At the CHGNet 0.3.0 (machine-learned potential) level, orthorhombic RuNiGe2 (Pmn21, orthorhombic) shows a volume of 14 Å³/atom. At the DFT (r2SCAN) level, monoclinic CoPtNi2Si4 (Pm, monoclinic) (biaxial ε_∥ = +1%, (001) plane) shows a volume of 13 Å³/atom. At the PET-MAD-S 1.6 (machine-learned potential) level, PbCdTe2 (R-3m) (-2.4% uniaxial strain along [0001]) shows a volume of 31 Å³/atom. According to DFT (PBE), trigonal ordered Hg0.5Zn0.5S (P3m1, trigonal) has a volume of 23 Å³/atom. At the PBE+D3(BJ) level, W3SnS4Te4 (P3m1) shows a volume of 22 Å³/atom. According to DFT (PBEsol), fluorite-type CuAl2 has a volume of 16 Å³/atom. Experiment gives CuAl2 (I4/mcm) a volume of 14.96 Å³/atom (diffraction). According to PET-OMat-S (machine-learned potential), orthorhombic MgSiN2 (Pna21, orthorhombic) (biaxial ε_∥ = +0.8%, (001) plane) has a volume of 11 Å³/atom. At the MACE-MPA-0 (machine-learned potential) level, monoclinic ScCu4In3O8 (C2/m, monoclinic) (biaxial ε_∥ = +1.6%, (001) plane) shows a volume of 14 Å³/atom. According to DFT (PBE), orthorhombic FeNiB2 (Pmn21, orthorhombic) (+1.5% axial strain in the [100] direction) has a volume of 8 Å³/atom. At the DFT (PBE) level, tetragonal Li2MgSb2O7 (I4/mmm, tetragonal) (under 9 GPa pressure) shows a volume of 11 Å³/atom. According to PET-OMat-S (machine-learned potential), rhombohedral GaFeO3 (R-3, rhombohedral) (-1.5% axial strain in the [1-100] direction) has a volume of 10 Å³/atom. At the MACE-MPA-0 (machine-learned potential) level, trigonal Ga2BAs3 (P3m1, trigonal) shows a volume of 21 Å³/atom. At the DFT (LDA) level, Cd3Br4Cl2 (P-1) (-1.2% biaxial strain in the (100) plane) shows a volume of 26 Å³/atom. At the PET-OMAD-S (machine-learned potential) level, orthorhombic YSc2N3 (Immm, orthorhombic) (under 2 GPa pressure) shows a volume of 12 Å³/atom. According to PET-OMat-S (machine-learned potential), trigonal Pb6S5Se (P-3m1, trigonal) has a volume of 28 Å³/atom. According to r2SCAN+D4, trigonal ordered Mg0.5Zn0.5O (P3m1, trigonal) has a volume of 12 Å³/atom. According to DFT (LDA), monoclinic Cu3PS4 (Pm, monoclinic) (biaxial ε_∥ = -0.8%, (001) plane) has a volume of 16 Å³/atom. In the lab, unstrained Cu3PS4 (Pmn21) shows a volume of 17.52 Å³/atom (diffraction). At the DFT (LDA) level, orthorhombic Ga4NSb3 (Amm2, orthorhombic) shows a volume of 23 Å³/atom. According to DFT (PBEsol), monoclinic GePb2O6 (C2, monoclinic) has a volume of 13 Å³/atom. According to DFT (PBEsol), tetragonal HfZrSi2O8 (I-4m2, tetragonal) has a volume of 11 Å³/atom. At the revPBE+D3(BJ) level, anti-CdCl2-type Cs2O (R-3m, rhombohedral) shows a volume of 34 Å³/atom. When it is measured, the volume is 33.10 Å³/atom (diffraction). According to PET-OMAD-S (machine-learned potential), trigonal Hf2V (P-3m1, trigonal) (under 1 GPa pressure) has a volume of 19 Å³/atom. According to GFN1-xTB (tight binding), In2GaAlN4 (Ama2) has a volume of 15 Å³/atom. According to DFT (r2SCAN), Zr7P4O8 (P-1) (+0.5% uniaxial strain along [010]) has a volume of 16 Å³/atom. At the PBE+U level, RbLi2CrO3 (Cmcm) shows a volume of 13 Å³/atom. According to DFT (PBE), orthorhombic Dy4Ni13C4 (Cmmm, orthorhombic) has a volume of 13 Å³/atom. According to GFN1-xTB (tight binding), orthorhombic ordered Sn0.125Ge0.125Si0.75 (Amm2, orthorhombic) (+0.8% axial strain in the [010] direction) has a volume of 23 Å³/atom. According to DFT (LDA), tetragonal Zr4CN2 (I4/mmm, tetragonal) has a volume of 14 Å³/atom. At the r2SCAN+rVV10 level, Sn4ZnS5 (I4/mmm) (at 3 GPa) shows a volume of 22 Å³/atom. According to r2SCAN+rVV10+SOC, SnZnS2 (P-6m2) has a volume of 27 Å³/atom. At the DFT (PBEsol) level, cubic Cu3Co (Fm-3m, cubic) (remark: not the ground state) shows a volume of 11 Å³/atom. At the MACE-MPA-0 (machine-learned potential) level, hexagonal LaThRu6B4 (P6/mmm, hexagonal) (biaxial ε_∥ = -2%, (10-10) plane) shows a volume of 14 Å³/atom.